Computed values

We ran PET-MAD-S 1.6 (machine-learned potential) on A7 antimony and found that its volume is 32 A^3/atom. When it is measured, the volume is 29.99 Å³/atom (78 K, diffraction).
When Ba4TiFeTa2O12 [I4/mmm] is calculated with r2SCAN, the volume is 13 A^3/atom.
When AgCu2 [P-3m1] is calculated with PET-OMAD-S (machine-learned potential), the volume is 13 A^3/atom.
When AgCu4Al5 [Cm] is calculated with PBEsol, the volume is 14 A^3/atom.
When ordered Cd0.5Zn0.5O [P3m1] is calculated with r2SCAN+D3(BJ)-ATM, the volume is 14 A^3/atom.
We ran PET-OMat-S (machine-learned potential) on Ag2S [Cmcm] and found that its volume is 23 A^3/atom. When Ag2S (P21/c) is measured, the volume is 18.93 Å³/atom (diffraction).
We ran PBE on Fe3PtNi2 [Cmmm] and found that its volume is 12 A^3/atom.
We ran PBE on RuOs3GeSn3 [P1] and found that its volume is 17 A^3/atom.
When lead zirconium oxide [P4mm] is calculated with LAK, the volume is 15 A^3/atom. In the lab, PbZrO3 (Pbam) shows a volume of 14.25 Å³/atom (300 K, diffraction).
When HfGe2 [Cmcm] is calculated with CHGNet 0.3.0 (machine-learned potential), the volume is 18 A^3/atom. Experimentally, HfGe2 (Cmcm) has a volume of 18.03 Å³/atom (diffraction).
We ran PET-MAD-S 1.6 (machine-learned potential) on ordered Al0.25Ga0.75P [P-43m] and found that its volume is 20 A^3/atom.
When ordered HfSe0.5S1.5 [P-3m1] is calculated with r2SCAN+rVV10, the volume is 23 A^3/atom.
We ran PBE on calcite calcium carbonate [R-3c] and found that its volume is 13 A^3/atom. Experiment gives it a volume of 12.14 Å³/atom (diffraction).
We ran PBE on ordered Hf0.5Zr0.5O2 [C2/m] and found that its volume is 14 A^3/atom.
We ran PET-OMat-S (machine-learned potential) on Cs2PbCdBr5Cl [P4/mmm] and found that its volume is 39 A^3/atom.
We ran PET-OMat-S (machine-learned potential) on PtLi2H2 [I4/mmm] and found that its volume is 10 A^3/atom.
When GaAl4P3As2 [R3m] is calculated with PET-OMAD-S (machine-learned potential), the volume is 21 A^3/atom.
When D03 Cu3Al is calculated with EAM (force field), the volume is 13 A^3/atom.
When KNi2Se2 [I4/mmm] is calculated with PBEsol, the volume is 19 A^3/atom. In experiments on KNi2Se2 (I4/mmm), the volume is 20.49 Å³/atom (diffraction).
We ran PET-MAD-S 1.6 (machine-learned potential) on ordered Zn0.75Cd0.25Te [P-43m] and found that its volume is 30 A^3/atom.
When ordered AlAs0.5P0.5 [P-4m2] is calculated with GFN1-xTB (tight binding), the volume is 21 A^3/atom.
When Li3AlGa2O6 [C2/m] is calculated with revPBE, the volume is 9 A^3/atom.
We ran PET-OMat-S (machine-learned potential) on Sr2CaReS6 [I4/m] and found that its volume is 24 A^3/atom.
We ran SevenNet-0 (machine-learned potential) on bismuth oxyselenide [I4/mmm] and found that its volume is 19 A^3/atom. As measured, it has a volume of 18.49 Å³/atom (diffraction).
When NiPdSi2 [Pmn21] is calculated with PET-OMat-S (machine-learned potential), the volume is 14 A^3/atom.
When Sb2Se2Te [R-3m] is calculated with r2SCAN+D4, the volume is 29 A^3/atom. When Sb2Se2Te (R3m) is measured, the volume is 28.79 Å³/atom (diffraction).
When CsCl-type MgPd [Pm-3m] is calculated with EAM (force field), the volume is 18 A^3/atom. Experiment gives it a volume of 15.19 Å³/atom (diffraction).
We ran r2SCAN on ordered SiS0.25Se1.75 [C2] and found that its volume is 26 A^3/atom.
We ran PET-MAD-S 1.6 (machine-learned potential) on ordered Li0.5K0.5F [I-42d] and found that its volume is 14 A^3/atom.
We ran PBEsol on Nb3W3C5 [Cm] and found that its volume is 11 A^3/atom.
We ran PBE on ordered Sn0.25Si0.25Ge0.5 [Pmm2] and found that its volume is 26 A^3/atom.
When LuPtIn [P-62m] is calculated with PET-OMAD-S (machine-learned potential), the volume is 20 A^3/atom.